Simulation summary

HfZrNbN$_{3}$ [Imm2, orthorhombic], ε$_{biax}$ = +1.6% in the (001) plane, all other strains zero / rev-vdW-DF2 / mean density of states in a window of roughly ±0.2 eV centred on E$_{F}$ 0.328 states/eV per atom / strain energy per atom 11.60 meV per atom / average in-plane normal stress (+ tensile, − compressive) 9.785 GPa
Ni$_{3}$Au$_{2}$Cd$_{3}$ [Pmmm, orthorhombic], ε$_{biax}$ = +1.6% in the (001) plane, all other strains zero / PBE (remark: doubtful) / mean density of states in a window of roughly ±0.2 eV centred on E$_{F}$ 0.437 states/eV per atom
Co2Ir [I4/mmm], on the lattice of Co2Cu / r2SCAN / mean density of states in a window of roughly ±0.2 eV centred on E$_{F}$ 1.008 states/eV per atom / mean Fermi velocity ⟨v$_{F}$⟩ 3.918 10⁵ m/s / spin polarization P close to the Fermi level -32.14 % / largest on-site spin moment 1.882 μ_B
La$_{2}$RuAlO$_{6}$ [R-3, rhombohedral], uniaxially strained by -0.5% along [0001] / LDA (VWN) / mean density of states in a window of roughly ±0.2 eV centred on E$_{F}$ 0.477 states/eV per atom / spin polarization P close to the Fermi level -74.41 % / largest on-site spin moment 0.592 μ_B
ZrNbN$_{2}$ [P-6m2, hexagonal], ε$_{biax}$ = +1% in the (0001) plane, all other strains zero / optB88-vdW / mean density of states in a window of roughly ±0.2 eV centred on E$_{F}$ 0.418 states/eV per atom / mean Fermi velocity ⟨v$_{F}$⟩ 3.988 10⁵ m/s / strain energy per atom 4.878 meV per atom / average in-plane normal stress (+ tensile, − compressive) 6.472 GPa
rock-salt TiN [Fm-3m, cubic], (001) plane strained biaxially by +1.5% / PBE / mean density of states in a window of roughly ±0.2 eV centred on E$_{F}$ 0.440 states/eV per atom / mean Fermi velocity ⟨v$_{F}$⟩ 6.827 10⁵ m/s / strain energy per atom 8.438 meV per atom / average in-plane normal stress (+ tensile, − compressive) 9.107 GPa
Pb2Ge2Se3Te3 [Cm] / r²SCAN+rVV10 / mean density of states in a window of roughly ±0.2 eV centred on E$_{F}$ 0.525 states/eV per atom
Zr2Ti2CoPt [C2/m], -1% biaxial strain in the (100) plane / PBEsol / mean density of states in a window of roughly ±0.2 eV centred on E$_{F}$ 0.969 states/eV per atom / strain energy per atom 2.535 meV per atom / average in-plane normal stress (+ tensile, − compressive) -2.270 GPa
ordered W$_{0.5}$Mo$_{0.5}$Ge$_{0.5}$Si$_{1.5}$ [P4mm, tetragonal] / LDA / mean density of states in a window of roughly ±0.2 eV centred on E$_{F}$ 0.120 states/eV per atom
ordered In$_{0.5}$Ga$_{0.5}$AlSe$_{3}$ [P-3m1, trigonal] / WC / mean density of states in a window of roughly ±0.2 eV centred on E$_{F}$ 0.367 states/eV per atom
α-Co [P6$_{3}$/mmc, hexagonal], pressurized to 6 GPa / PBEsol / mean density of states in a window of roughly ±0.2 eV centred on E$_{F}$ 0.810 states/eV per atom / mean Fermi velocity ⟨v$_{F}$⟩ 3.575 10⁵ m/s / spin polarization P close to the Fermi level -62.38 % / largest on-site spin moment 1.672 μ_B [lab value: Co (P63/mmc) at ambient pressure: ordered moment 1.71 μB (powder, for Co)]
B2 AlIr [Pm-3m, cubic] / r2SCAN (remark: doubtful) / mean density of states in a window of roughly ±0.2 eV centred on E$_{F}$ 0.233 states/eV per atom